Simulation summary

## Cu2Ni3SbO8 (R-3m)
DFT (PBEsol) results
mean atomic volume: 10.3 Å^3/atom

## Sr2OTe (R-3m)
SevenNet-0 (machine-learned potential) results
enthalpy of formation: -2.02 eV atom⁻¹

## MgCdIn4O8 (F-43m)
rSCAN results
calculated VBM–CBM gap: 1.83 eV

## ZrSe2, sheet
DFT (PBEsol) results
mean in-plane stiffness (2D Young's modulus): 65.90 N/m

## Bi5SbSe3Te3 (P3m1)
rVV10 results
VRH shear modulus G: 20.71 GPa
modulus of elasticity (Hill average): 52.37 GPa
C11: 75.41 GPa
C12: 22.12 GPa
C13: 26.14 GPa
C33: 43.75 GPa

## TiO2 (P6_222)
PET-OMat-S (machine-learned potential) results
mean atomic volume: 20.2 Å^3/atom
experiment: TiO2 (P42/mnm): volume 10.39 Å³/atom (diffraction)

## CoAg (R-3m), spins antiparallel between neighbouring (0001) planes
WC results
mean atomic volume: 13.9 Å^3/atom

## WTa3 (P4/mmm)
LAK results
average DOS within approximately ±0.2 eV of the Fermi level: 1.015 states/eV per atom

## cubic perovskite YAlO3 (Pm-3m)
r²SCAN+rVV10 results
mean atomic volume: 9.9 Å^3/atom
experiment: YAlO3 (P63/mmc): volume 12.34 Å³/atom (diffraction)

## Ga5AlN6 (P3m1), under biaxial strain of +2.4% in the (0001) plane, other dimensions fixed
DFT (r2SCAN) results
calculated VBM–CBM gap: 2.31 eV

## CdZnI4, sheet
DFT (PBEsol) results
mean in-plane stiffness (2D Young's modulus): 27.98 N/m

## HgSbSeS2, sheet, +0.8% biaxial strain in its plane
DFT-LDA results
calculated direct band gap: 0.982 eV

## CsRbMnHgF6 (P4/nmm)
LDA+U results
magnetic moment per atom: 0.30 Bohr magnetons per atom

## Ta2Nb3MoC6 (P3m1), -3% biaxial strain in the (11-20) plane, other dimensions held
PW91 results
calculated VBM–CBM gap: 0.00 eV

## In4AlP5 (Imm2)
DFT (PBE) results
electron effective mass: 0.08 mₑ

## NiCuAl (P3m1)
EAM (force field) results
remark: doubtful: it relaxed to a cell whose proportions differ from the given one's by over 8%
mean atomic volume: 13.1 Å^3/atom

## Fe3Co3Si2 (R3m)
DFT-LDA results
magnetic moment per atom: 1.21 Bohr magnetons per atom
experiment: Fe1.5Co1.5Si (alloy, Fm-3m): saturation moment per atom 1.405 μB (1.8 K, SQUID magnetometry)

## TaNb2TiC3 (R3m)
DFT (PBE) results
enthalpy of formation: -0.66 eV atom⁻¹

## ZnFe2HfO6 (R3)
DFT (PBE) results
bulk modulus B: 162 GPa

## YInGa2O6 (P-3m1)
DFT (PBEsol) results
hole effective mass mh* harmonically averaged over directions: 1.957 mₑ
VRH shear modulus G: 74.52 GPa
modulus of elasticity (Hill average): 196.5 GPa
C11: 263.1 GPa
C12: 134.3 GPa

## Zr3NbC4 (R-3m), -1% biaxial strain in the (0001) plane
DFT (PBEsol) results
calculated VBM–CBM gap: 0.00 eV

## Al2PAs (Cm)
PET-OMat-S (machine-learned potential) results
VRH shear modulus G: 42.78 GPa
modulus of elasticity (Hill average): 107.6 GPa
Poisson's ratio (Voigt–Reuss–Hill average): 0.258
hardness (Vickers, empirical estimate): 6.460 GPa
speed of sound (longitudinal, polycrystalline): 6.613 km/s
transverse elastic wave velocity in the polycrystal: 3.779 km/s

## MgGeNP (P3m1), +2% axial strain along [11-20] at fixed cross-section
DFT (PBEsol) results
mean nearest-neighbour distance: 2.024 Å
distance from phosphorus to the closest atom in its first coordination shell: 2.340 Å
distance from P to its farthest first-shell neighbor: 2.352 Å

## zinc-blende PbSe
DFT (r2SCAN) results
remark: without LO-TO splitting
top zone-centre optical mode: 121 cm⁻¹
experiment: PbSe (rock-salt, Fm-3m): zone-centre TO phonon 5.5 meV